{"formula": "LaZrSbO6", "sg": "P312", "xc": "HSE06", "calculated smallest valence-to-conduction band gap at the same k-point [eV]": 4.987}
{"formula": "chalcopyrite AgGaSe2", "sg": "I-42d, #122", "case": "under an applied pressure of 2 GPa", "xc": "HSE06", "calculated smallest valence-to-conduction band gap at the same k-point [eV]": 1.511, "measured": "AgGaSe2 (I-42d) at ambient pressure: band gap 1.8 eV (powder, optical band gap)"}
{"formula": "Cd5MgS5Te", "sg": "P3m1, #156", "xc": "M08-HX", "calculated smallest valence-to-conduction band gap at the same k-point [eV]": 2.904}
{"formula": "CSe2", "sg": "P42/mnm", "case": "at 3 GPa", "xc": "HISS", "calculated smallest valence-to-conduction band gap at the same k-point [eV]": 2.619}
{"formula": "PbCd2SeTe2", "sg": "P3m1, #156", "case": "under an applied pressure of 2 GPa", "xc": "HSE06", "calculated smallest valence-to-conduction band gap at the same k-point [eV]": 1.238}
{"formula": "Y2CF2", "sg": "P-3m1, #164", "xc": "B1WC", "calculated smallest valence-to-conduction band gap at the same k-point [eV]": 2.182}
{"formula": "CsInMo2O8", "sg": "P-3m1, #164", "case": "uniaxial strain ∥ [11-20]: -2.4%", "xc": "HSE06", "calculated smallest valence-to-conduction band gap at the same k-point [eV]": 5.717, "strain energy [meV per atom]": 2.298, "axial stress under uniaxial loading (tensile positive) [GPa]": -1.385}
{"formula": "AgInOS", "sg": "P21/c, #14", "case": "at the lattice parameters of AgGaOS", "xc": "evGW0@r2SCAN", "calculated smallest valence-to-conduction band gap at the same k-point [eV]": 1.546, "median energy of optical excitations [eV]": 5.956}
{"formula": "Y2Se3", "sg": "P-3m1", "xc": "HSE06", "calculated smallest valence-to-conduction band gap at the same k-point [eV]": 2.296, "elastic stiffness constant C11 [GPa]": 80.52, "elastic stiffness constant C12 [GPa]": 50.65, "elastic stiffness constant C13 [GPa]": 59.39, "elastic stiffness constant C33 [GPa]": 38.89, "elastic stiffness constant C44 [GPa]": 36.33}
{"formula": "RbNa2Ag3P2", "sg": "R-3m, #166", "xc": "DD-r2SCANH", "calculated smallest valence-to-conduction band gap at the same k-point [eV]": 1.266}
{"formula": "In3AsS3", "sg": "Cm, #8", "xc": "GW (G₀W₀@r2SCAN)", "calculated smallest valence-to-conduction band gap at the same k-point [eV]": 1.471, "median energy of optical excitations [eV]": 5.877}
{"formula": "Sn2PtS6", "sg": "C2/m, #12", "case": "-1.5% biaxial strain parallel to (001), zero out-of-plane strain", "xc": "HSE06+D3", "calculated smallest valence-to-conduction band gap at the same k-point [eV]": 2.493, "strain energy [meV per atom]": 3.799, "mean in-plane stress (negative in compression) [GPa]": -1.740}
{"formula": "Cs2TeCl4Br2", "sg": "I4/mmm, #139", "xc": "HSE06", "calculated smallest valence-to-conduction band gap at the same k-point [eV]": 3.372, "hole conductivity effective mass (directional harmonic mean) [mₑ]": 1.538}
{"formula": "trigonal Se", "xc": "rev-vdW-DF2", "remark": "doubtful: it relaxed to a cell whose proportions differ from the given one's by over 8%", "calculated smallest valence-to-conduction band gap at the same k-point [eV]": 0.513, "measured": "smallest direct gap 1.95 eV (at an unstated temperature)"}
{"formula": "Rb2PbBr4", "sg": "C2/m, #12", "xc": "PBEsol", "remark": "doubtful: it relaxed to a cell whose proportions differ from the given one's by over 8%", "calculated smallest valence-to-conduction band gap at the same k-point [eV]": 2.844}
{"formula": "C6H17SbN2O5", "sg": "P-1, #2", "xc": "ωB97X", "calculated smallest valence-to-conduction band gap at the same k-point [eV]": 9.112}
{"formula": "CuPN2", "sg": "I-42d, #122", "xc": "r2SCAN+D3(BJ)", "calculated smallest valence-to-conduction band gap at the same k-point [eV]": 2.463}
{"formula": "CsRbK2Sr4Bi4", "sg": "I4mm, #107", "case": "(001) biaxial strain, ε = -1.6%", "xc": "HSE06", "calculated smallest valence-to-conduction band gap at the same k-point [eV]": 1.227, "hole conductivity effective mass (directional harmonic mean) [mₑ]": 0.881, "median energy of optical excitations [eV]": 3.457}
{"formula": "Ag2CdGeSe3Te", "sg": "Cm, #8", "xc": "GW (G₀W₀@r2SCAN)", "calculated smallest valence-to-conduction band gap at the same k-point [eV]": 0.589}
{"formula": "Zn6S5Se", "sg": "P31m, #157", "xc": "HSE06", "calculated smallest valence-to-conduction band gap at the same k-point [eV]": 3.246}
{"formula": "skippenite (Bi2Se2Te)", "xc": "DD-r2SCANH", "calculated smallest valence-to-conduction band gap at the same k-point [eV]": 1.296, "measured": "Bi2Se2Te (alloy, R-3m): band gap 0.25 eV (ARPES at 10-80 K)"}
{"formula": "In4Ga2P5As", "sg": "P3m1", "xc": "HSE06", "calculated smallest valence-to-conduction band gap at the same k-point [eV]": 0.923}
{"formula": "C18H12N4", "sg": "P-1, #2", "case": "+3% biaxial strain parallel to (001), zero out-of-plane strain", "xc": "rVV10", "calculated smallest valence-to-conduction band gap at the same k-point [eV]": 1.535}
{"formula": "K4Li2AlGaP4", "sg": "I222, #23", "case": "under an applied pressure of 8 GPa", "xc": "HSE06", "calculated smallest valence-to-conduction band gap at the same k-point [eV]": 2.805, "hole conductivity effective mass (directional harmonic mean) [mₑ]": 0.861}
{"formula": "CTAS (Ca3Al3Si2TaO14)", "xc": "r2SCANh", "calculated smallest valence-to-conduction band gap at the same k-point [eV]": 6.271}
{"formula": "Cu2HgGeSeS2Te", "sg": "Cm", "case": "on the lattice of Cu2HgSiSeS2Te", "xc": "BEEF-vdW", "remark": "doubtful: the gap is so narrow that the bands may be crossed or inverted", "calculated smallest valence-to-conduction band gap at the same k-point [eV]": 0.071}
{"formula": "C16H24B2P2", "sg": "P-1", "case": "at 2 GPa", "xc": "r2SCAN+D3(BJ)", "calculated smallest valence-to-conduction band gap at the same k-point [eV]": 4.121}
{"formula": "C2I4O2Pt2", "sg": "C2/c", "xc": "LDA", "calculated smallest valence-to-conduction band gap at the same k-point [eV]": 1.552}
{"formula": "N", "sg": "Cmcm", "case": "at 3 GPa", "xc": "GW (G₀W₀@HSE06)", "calculated smallest valence-to-conduction band gap at the same k-point [eV]": 12.95, "measured": "N2 (Pa-3): optical gap 8.5 eV (film, 6 K, VUV absorption)"}
{"formula": "In3GaS4", "sg": "Cm, #8", "case": "+2% biaxial strain parallel to (100), zero out-of-plane strain", "xc": "TPSSh", "calculated smallest valence-to-conduction band gap at the same k-point [eV]": 1.258}
{"formula": "Zn4SSe2Te", "sg": "C222, #21", "xc": "HSE06", "calculated smallest valence-to-conduction band gap at the same k-point [eV]": 2.312}
{"formula": "BaYLiTe3", "sg": "P21/m, #11", "case": "at the lattice parameters of BaYLiSe3", "xc": "evGW0@r2SCAN", "calculated smallest valence-to-conduction band gap at the same k-point [eV]": 1.235}